Crystal, Space group, expt., Theory, Result
calcite-type zinc carbonate, -, "formation enthalpy = -812.78 kJ/mol (smithsonite, 298 K)", r²SCAN, ΔE_f -1.57 eV atom⁻¹
Cr3RbAs3, "P21/m, #11", -, r2SCAN+rVV10, cell volume per atom 23.0 Å³ per atom
Nb2UB4, "Immm, #71", -, GGA-PBEsol, volumetric mass density 9.69 g/cm³; N(E_F) 0.54 per eV per atom
MnLi2S2, "I212121, #24", -, r²SCAN, cell volume per atom 18.2 Å³ per atom
RuLaGe, "P4/nmm, #129", -, r²SCAN, cell volume per atom 22.2 Å³ per atom
TcVI6, "Fdd2, #43", -, r2SCAN+rVV10, ΔE_f -0.46 eV atom⁻¹
Hg2SiSe4, "I-4, #82", -, r2SCAN+rVV10, net spin moment 0.00 μ_B/atom
InLi5O4, "C2/m, #12", -, r²SCAN, net spin moment 0.00 μ_B/atom
Rb2PbPdF6, Fm-3m, -, r²SCAN, calculated E_gap 1.78 eV
Mg2ZnF6, P42/mnm, -, GGA-PBE, volumetric mass density 3.61 g/cm³; energy relative to competing phases 1 meV atom⁻¹; cohesion energy 4.34 eV atom⁻¹
lithium manganese borate (LiMnBO3), "Cc, #9", LiMnBO3 (P-6): volume = 10.11 Å³/atom (diffraction), r2SCAN+U, cell volume per atom 10.3 Å³ per atom
B2 ScAg, Pm-3m, -, r²SCAN, volumetric mass density 6.37 g/cm³; energy relative to competing phases -23 meV atom⁻¹; cohesion energy 3.71 eV atom⁻¹; N(E_F) 0.68 per eV per atom
CsGeCl3, R3m, -, r2SCAN+rVV10, cell volume per atom 40.5 Å³ per atom
VRbF3, "R-3m, #166", -, r2SCAN+rVV10, volumetric mass density 4.26 g/cm³; cohesion energy 4.78 eV atom⁻¹
SnCdLi2, "Fm-3m, #225", -, r²SCAN, net spin moment 0.00 μ_B/atom
NH4H2PBr2, "C2/m, #12", -, r2SCAN+D4, volumetric mass density 2.30 g/cm³
LaCo3Cu2, P6/mmm, -, r²SCAN, cell volume per atom 14.9 Å³ per atom
sulvanite Cu3VS4, P-43m, -, HSE, calculated lowest direct bandgap 2.38 eV
Ga3In, "Pmn21, #31", -, r²SCAN, cell volume per atom 21.5 Å³ per atom
U2GdO5F, "Imm2, #44", -, HSE, calculated E_gap 2.58 eV
CuLuS2, "Pnma, #62", -, r2SCAN+rVV10, volumetric mass density 6.47 g/cm³; energy relative to competing phases 5 meV atom⁻¹; cohesion energy 5.28 eV atom⁻¹
TiTaNi6, Pmm2, -, r²SCAN, net spin moment 0.00 μ_B/atom
V2Ni5O10, "C2/m, #12", -, r2SCAN+rVV10, volumetric mass density 5.58 g/cm³; cohesion energy 5.34 eV atom⁻¹
Bi2PbIr3Zr3, "Imm2, #44", -, r²SCAN, calculated E_gap 0.00 eV